DFT results

At the GW (G₀W₀@HSE06) level, Na<sub>3</sub>In<sub>3</sub>SeS<sub>5</sub> (P31m) (at 0.5 GPa) shows a calculated electronic band gap of 3.28 eV.
At the r2SCAN level, Ga<sub>5</sub>AlN<sub>6</sub> (Cmmm) shows a calculated electronic band gap of 1.27 eV.
At the N12 level, Li<sub>3</sub>TaSe<sub>3</sub>S (Cm) shows a calculated electronic band gap of 2.26 eV.
According to HSE06, W<sub>3</sub>Al<sub>4</sub> (I4/mmm) has a calculated electronic band gap of 0.00 eV.
At the DD-r2SCANH level, ordered MgSiPSb<sub>0.5</sub>As<sub>0.5</sub> (P1) shows a calculated electronic band gap of 1.75 eV.
According to B3LYP, ordered Ba<sub>0.25</sub>Sr<sub>0.5</sub>Ca<sub>0.25</sub>O (Cmmm) (ε<sub>biax</sub> = -1.6% in the (001) plane) has a calculated electronic band gap of 4.61 eV.
At the LDA level, calcite-type MgCO<sub>3</sub> shows a calculated electronic band gap of 5.02 eV.
According to HSE06, BaMg<sub>2</sub>P<sub>2</sub> (I4/mmm) has a calculated electronic band gap of 1.32 eV.
According to mBJ, ordered Sc<sub>0.25</sub>Ga<sub>0.25</sub>Al<sub>0.5</sub>N (Pm) has a calculated electronic band gap of 4.21 eV.
At the r2SCAN-L level, PdSnBi<sub>2</sub> (Cmmm) (lattice fixed to that of PdSnSb<sub>2</sub>) shows a calculated electronic band gap of 0.00 eV.
According to LDA, ordered TiMo<sub>0.5</sub>W<sub>0.5</sub>STe<sub>3</sub> (Cm) has a calculated electronic band gap of 0.00 eV.
At the r2SCAN level, WV<sub>3</sub>N<sub>4</sub> (Pmm2) (lattice fixed to that of WMo<sub>3</sub>N<sub>4</sub>) shows a calculated electronic band gap of 0.00 eV.
According to r2SCAN, Y3PtGa3Si2 (P-62m) has a calculated electronic band gap of 0.00 eV.
At the HSE06 level, MgBi<sub>2</sub>O<sub>4</sub> (C2/m) shows a calculated electronic band gap of 3.23 eV.
According to GW (G₀W₀@PBEsol), cubic Li<sub>3</sub>Bi has a calculated electronic band gap of 0.91 eV. In experiments on it, the band gap is 0.7 eV (thermal gap).
According to WC, ordered PbGe<sub>0.75</sub>Sn<sub>0.25</sub> (Cm) has a calculated electronic band gap of 0.00 eV.
At the evGW0@r2SCAN level, SrNiF6 (R-3) (on the lattice of CaNiF6) shows a calculated electronic band gap of 6.21 eV.
According to HSE06, Nb2Ru2CN (Imm2) has a calculated electronic band gap of 0.00 eV.
According to DD-RSH-CAM+SOC, InClBr<sub>2</sub> (P1) has a calculated electronic band gap of 5.23 eV.
At the r2SCAN+SOC level, L12 CrNi<sub>3</sub> (Pm-3m) shows a calculated electronic band gap of 0.00 eV.
At the DD-r2SCANH level, monoclinic AlGaO<sub>3</sub> (C2/m) shows a calculated electronic band gap of 6.79 eV. In the lab, AlGaO3 (alloy, R-3c) shows a band gap of 6.45 eV (film, XPS energy-loss onset).
At the optB88-vdW level, KCdSbBrCl5 (P1) (remark: doubtful: it relaxed to a cell whose proportions differ from the given one's by over 8%) shows a calculated electronic band gap of 3.17 eV.
At the WC level, ZrTiTa4Mo6 (C2/m) (at 5 GPa) shows a calculated electronic band gap of 0.00 eV.
At the evGW@r2SCAN level, ordered Sn<sub>0.5</sub>Ge<sub>0.5</sub>O<sub>2</sub> (Cmmm) (ε<sub>biax</sub> = +3% in the (001) plane) shows a calculated electronic band gap of 3.31 eV.
According to r2SCAN, NaYS2 (P-3m1) has a calculated electronic band gap of 2.70 eV. Measurements on NaYS2 (R-3m) find a band gap of 4.01 eV (doped, band edge in photoluminescence excitation).
At the QSGW level, TlPF6 (R-3m) shows a calculated electronic band gap of 10.58 eV.
At the HSE06 level, MgZn4SeTe4 (R3m) (at 4 GPa) shows a calculated electronic band gap of 1.84 eV.
At the r2SCAN level, YTaAs (I4/mmm) (+2.25% biaxial strain in the (001) plane, other dimensions held) shows a calculated electronic band gap of 0.00 eV.
According to DD-RSH-CAM, LiAgC2 (P-6m2) has a calculated electronic band gap of 3.54 eV.
According to HSE06, YSc2GaN (P4/mmm) has a calculated electronic band gap of 0.00 eV.
At the r2SCAN0+SOC level, PbPtWO<sub>6</sub> (P312) shows a calculated electronic band gap of 3.57 eV.
At the AM05 level, InGa<sub>2</sub>P<sub>3</sub> (I-4m2) (ε<sub>biax</sub> = +3% in the (001) plane) shows a calculated electronic band gap of 0.89 eV.